Computed values

Within r²SCAN, ZrPdSn (space group P6_3mc) is found to have a volume per atom of 20.3 A^3/atom. Experiment gives ZrPdSn (F-43m) a volume of 21.05 Å³/atom (diffraction).
Within r²SCAN, LuAgOS (space group Cmme) (remark: doubtful) is found to have a directional harmonic mean hole mass ⟨1/mh*⟩⁻¹ of 0.690 m₀.
Within GGA-PBEsol, BaGaAlSe4 (space group P4/nbm) is found to have a computed band gap of 1.78 eV.
Pd3Pt2AuIn6 (space group Immm) was studied in GGA-PBEsol, where its K0 equals 137 GPa.
Within PET-OMAD-S (machine-learned potential), MgCd2Se2Te (space group Cm) is found to have a volume per atom of 29.6 A^3/atom.
Ge2TiCl8 (space group C2/m) was studied in rVV10, where its computed band gap equals 1.37 eV.
Within r2SCAN50, MgZn2S3 (space group R3m) is found to have a computed band gap of 6.42 eV.
COS (space group R3m) (at 1.5 gigapascals) was studied in HSE06+D3 (remark: without LO-TO splitting), where its maximum zone-center phonon frequency (no LO-TO splitting) equals 2097 cm⁻¹. In the lab, COS (R3m) shows a highest zone-centre phonon of 2004 cm⁻¹ (film, 65 K, infrared transmission at normal incidence).
Zn2SnO4 (space group Cmmm) was studied in optB88-vdW, where its volume per atom equals 12.3 A^3/atom.
Within r2SCAN+D3(BJ)-ATM, Sr3Sc2O5Se (space group P4/mmm) is found to have a frequency of the lowest Γ-point optical mode (negative values denote imaginary frequencies) of 33.52 cm⁻¹, a direction-averaged optical dielectric constant of 4.365, a directionally averaged long-wavelength refractive index of 2.089 and a birefringence Δn (ne − no) of -0.006.
Within r²SCAN, Li2SiF6 (space group P-31m) (on the lattice of Li2TiF6) (remark: doubtful: two programs disagree under PBEsol) is found to have a frequency of the lowest Γ-point optical mode (negative values denote imaginary frequencies) of -76.68 cm⁻¹.
CsTlHgS2 (space group P2/c) was studied in r²SCAN (remark: doubtful), where its directional harmonic mean hole mass ⟨1/mh*⟩⁻¹ equals 1.005 m₀.
antiperovskite Sc3InN (space group Pm-3m) (-1% uniaxial strain along [111]) was studied in r²SCAN, where its N(E) within ~0.2 eV of EF equals 0.471 states/eV per atom, its strain energy Es equals 1.189 meV atom⁻¹ and its tension-positive uniaxial stress equals -2.199 GPa.
Within GGA-PBEsol, PbCd2SeTe2 (space group Cm) (+0.75% uniaxial strain parallel to [010]) is found to have a frequency of the lowest Γ-point optical mode (negative values denote imaginary frequencies) of 21.23 cm⁻¹, a direction-averaged optical dielectric constant of 8.668 and a directionally averaged long-wavelength refractive index of 2.944.
SrPdF6 (space group Fm-3m) ((001) plane strained biaxially by +3%) was studied in GGA-PBEsol, where its frequency of the lowest Γ-point optical mode (negative values denote imaginary frequencies) equals 22.57 cm⁻¹, its direction-averaged optical dielectric constant equals 2.213, its directionally averaged long-wavelength refractive index equals 1.488 and its birefringence Δn (ne − no) equals 0.008.
BaH4O2BrCl (space group Cm) was studied in GGA-PBEsol, where its average nearest-neighbor distance at the 2-coordinate Ba site equals 2.628 Å.
Within rev-vdW-DF2, KZrO3 (space group C2/m) is found to have a volume per atom of 14.5 A^3/atom.
Sr2CaPbTe4 (space group P2/m) was studied in r²SCAN, where its computed band gap equals 2.47 eV.
Within r²SCAN, LaHf2Al4 (space group I4/mmm) (on the lattice of LaNb2Al4) is found to have an avg. NN distance rNN of 2.760 Å and an average nearest-neighbor distance at the 10-coordinate Hf site of 2.869 Å.
Within r2SCAN+SOC, TiCo2Si (space group Fm-3m) is found to have a magnetic moment of 0.50 μB per atom. In the lab, TiCo2Si (Fm-3m) shows a saturation moment per atom of 0.4725 μB (polycrystal, 2 K, SQUID-VSM saturation magnetization).
LaCoGa5 (space group P4/mmm) was studied in vdW-DF2 (remark: without LO-TO splitting), where its maximum zone-center phonon frequency (no LO-TO splitting) equals 193 cm⁻¹.
Within PET-OMat-S (machine-learned potential), ordered Hg0.5Zn0.5S0.75Se0.25 (space group P3m1) (remark: without LO-TO splitting) is found to have a maximum zone-center phonon frequency (no LO-TO splitting) of 313 cm⁻¹.
Ag4Al3 (space group Immm) was studied in r²SCAN, where its frequency of the lowest Γ-point optical mode (negative values denote imaginary frequencies) equals 54.90 cm⁻¹.
Within GGA-PBEsol, Y2In2Se (space group R-3m) is found to have a volume per atom of 24.8 A^3/atom.
TiCrMo (space group Imma) was studied in MACE-MPA-0 (machine-learned potential), where its volume per atom equals 15.1 A^3/atom.
Within GGA-PBEsol, SrCa2LaRh (space group P4/mmm) (lattice fixed to that of SrCa2LaNi) is found to have a N(E) within ~0.2 eV of EF of 0.859 states/eV per atom, a direction-averaged Drude plasma frequency of 2.847 eV, a Drude ħω_p (ab-plane component) of 2.804 eV, a Drude ħω_p (c-axis component) of 2.931 eV, a ρ0λ averaged over transport directions of 21.57 10⁻¹⁶ Ω m² and an in-plane ρλ product of 22.63 10⁻¹⁶ Ω m².
chalcopyrite-type ZnSnP2 (ε_biax = +2.4% in the (100) plane, all other strains zero) was studied in HSE, where its computed minimum direct band gap equals 1.330 eV. When unstrained ZnSnP2 (I-42d) is measured, the band gap is 1.45 eV (298 K).
Within MS0, Rb3BAs2 (space group C2/c) (at 4.5 gigapascals) is found to have a computed band gap of 2.09 eV.
LaCo2Ga2B (space group P4/mmm) was studied in GGA-PBEsol, where its K0 equals 131 GPa.
TaTi5C4Si2 (space group P3m1) was studied in r²SCAN, where its N(E) within ~0.4 eV of EF equals 0.293 states/eV per atom.
LaYCu4 (space group F-43m) was studied in PBEsol+SOC, where its N(E) within ~0.2 eV of EF equals 1.040 states/eV per atom.
NiAuIn (space group Imma) was studied in PET-OMat-S (machine-learned potential) (remark: without LO-TO splitting), where its maximum zone-center phonon frequency (no LO-TO splitting) equals 237 cm⁻¹.